{"compound": "K₅LaO₄", "space_group": "Immm", "method": "r²SCAN+SOC", "valence spin splitting [meV]": 0.00, "valence spin splitting coefficient α [eV Å]": 0.00, "conduction spin splitting [meV]": 0.00, "conduction spin splitting coefficient α [eV Å]": 0.00}
{"compound": "Cs2Ag2ZrS4", "space_group": "P42/mcm", "method": "r²SCAN+rVV10", "distance to the next valence band [eV]": 0.00}
{"compound": "ordered Hf₀.₅Zr₀.₅Ag₂", "space_group": "P4/mmm", "method": "DFT (r2SCAN)", "resistivity times mean free path along worst axis [×10⁻¹⁶ Ω m²]": 39.1, "spin polarisation of current [%]": 12}
{"compound": "Al₂BiAs", "space_group": "I4̄2d", "method": "r²SCAN+rVV10", "mean Bader charge (Al) [e]": 1.85, "mean Bader charge (Bi) [e]": -1.65, "mean Bader charge (As) [e]": -2.06}
{"compound": "CsNaMoS₄", "space_group": "P2₁/m", "method": "r²SCAN+rVV10", "electron mass (along b) [m_e]": 0.75, "electron mass (along a) [m_e]": 1.5, "electron mass (normal to the ab plane) [m_e]": 6.7}
{"compound": "La3Ir5Al6", "space_group": "Pmmn", "method": "DFT (r2SCAN)", "volume [Å³/atom]": 18.8}
{"compound": "RuTeSe", "space_group": "Fdd2", "method": "DFT (r2SCAN)", "mean Bader charge (Ru) [e]": 0.18, "mean Bader charge (Te) [e]": 0.09, "mean Bader charge (Se) [e]": -0.27}
{"compound": "C₁₀H₆CdN₁₂", "space_group": "I4₁/amd", "method": "r²SCAN+rVV10", "electron mass (in the ab plane) [m_e]": 5.5, "electron mass (along c) [m_e]": 14}
{"compound": "La2Rh3AuGe4", "space_group": "P-4m2", "method": "DFT (r2SCAN)", "energy of formation [eV/atom]": -0.84}
{"compound": "Ca2NiIrN2", "space_group": "Pmmm", "method": "DFT (r2SCAN)", "nearest neighbours (Ni–N) [Å]": 1.76, "nearest neighbours (Ir–N) [Å]": 1.86, "nearest neighbours (Ca–N) [Å]": 2.54}
{"compound": "Sr₂Pt₂Cd", "space_group": "Immm", "method": "DFT (r2SCAN)", "volume [Å³/atom]": 24.9, "experiment": "volume = 24.86 Å³/atom (293 K, diffraction)"}
{"compound": "Ba₅Ag₂N₂", "space_group": "C2/m", "method": "r²SCAN+rVV10", "absorption of a small sphere in water (400 to 700 nm) [μm²/μm³]": 27, "absorption of a small sphere in water (700 to 1350 nm) [μm²/μm³]": 9.7}
{"compound": "Tm₅As₂O₁₀Cl", "space_group": "C2/m", "method": "r²SCAN shifted to the HSE06 gap", "refractive index at 589 nm (at 3° from c)": 1.99, "refractive index at 589 nm (along b)": 2.07, "refractive index at 589 nm (nearly perpendicular to the bc plane)": 2.08}
{"compound": "MnPdZn2", "space_group": "Fm-3m", "method": "DFT (r2SCAN)", "wavelength (dip in reflectance) [nm]": 460, "reflectance (dip in reflectance) [%]": 31}
{"compound": "Cu₃Ag", "space_group": "Pmma", "method": "DFT (r2SCAN)", "absorption of a small sphere in water (400 to 700 nm) [μm²/μm³]": 31, "absorption of a small sphere in water (700 to 1350 nm) [μm²/μm³]": 0.78}
{"compound": "Cs₂MnP₄O₁₂", "space_group": "P2₁/c", "method": "r²SCAN+U", "distance to the next valence band of its spin [eV]": 0.00}